## Ta4MoS3Se7 in Cm, #8, phosphorus incorporated on the sulfur sublattice (site 3 of 3), 1 in 9
r2SCAN+D3(BJ) results
lattice constant a: 5.862 Å
lattice constant b: 3.385 Å
lattice constant c: 31.58 Å
mean distance from the doped site to its 3 nearest neighbours: 2.439 Å
change in volume per atom: -0.077 %

## Hf3Pt2NiAl3(10-10) in P-62m, #189, 18.3 Å film
DFT-HSE06 results
calculated band gap: 0.00 eV

## LiBa2RuO6(110) in Fm-3m, #225, 11.3 Å film
DFT-r2SCAN results
mean distance to the nearest neighbour: 2.059 Å
distance between the film's outermost nuclei: 10.97 Å
shortest distance between two atoms: 1.770 Å

## Mo2SSe2Te, neutral vacant molybdenum site (next to 2 S, 2 Se and 2 Te) in a sheet, 36-atom cell, from the pure elements
r2SCAN+SOC results
remark: doubtful: it includes the strain energy of another functional's geometry
formation energy: 5.37 eV

## HfPtAl in P-62m, #189
DFT-PBEsol results
density of states within about 0.2 eV of the Fermi level: 0.341 states/eV per atom

## Sc4RhCu2Ga in R-3m, #166
DFT-PBEsol results
volume: 16.9 Å³/atom

## Ta2VO6 in P42/mnm
DFT-r2SCAN results
remark: not the ground state
lattice constant a: 4.774 Å
lattice constant c: 9.105 Å
density: 8.145 g/cm³
mean distance to the nearest neighbour: 1.996 Å
shortest distance between two atoms: 1.976 Å
experiment: a = 4.667, c = 9.129 Å (diffraction)

## 8H-SiC in P63mc, Se substituting for C (site 4 of 4), 12.5% Se
DFT-r2SCAN results
remark: doubtful
net spin moment of the cell: 0.151 μB
largest spin moment on one atom: 0.131 μB

## Zn8Se4TeS3 in R3m, #160
SevenNet-0+D3(BJ) (machine-learned potential) results
elastic Debye temperature: 243.3 K

## Ca8Pt16Al11GaSi4 in Imm2, #44
rev-vdW-DF2 results
density of states within about 0.4 eV of the Fermi level: 0.483 states/eV per atom

## Y5Ru4Ni(101) in P4/mmm, #123, 13.2 Å film
DFT-r2SCAN results
surface energy: 1.92 J/m2

## ZrAuCu4 in F-43m, neutral Zr vacancy, 24-atom cell
DFT-r2SCAN results
mean outward shift of the defect site's first shell of neighbours: -0.011 Å
largest shift of a host atom: 0.031 Å